zinc-blende GaN [F-43m]; SevenNet-0 (machine-learned potential); hardness (Vickers, empirical estimate): 12.84 GPa; longitudinal wave speed c_L in a polycrystal: 7.081 km s⁻¹; transverse acoustic velocity v_T in polycrystalline form: 3.790 km s⁻¹; Debye temperature from elastic constants: 554.5 K; vs experiment: Knoop hardness 1830 kgf/mm² (zincblende); GaN (P63mc): transverse speed of sound 4.444 km/s (single crystal, average of measured single-crystal elastic constants); GaN (wurtzite, P63mc): longitudinal speed of sound 8 km/s, Debye temperature 600 K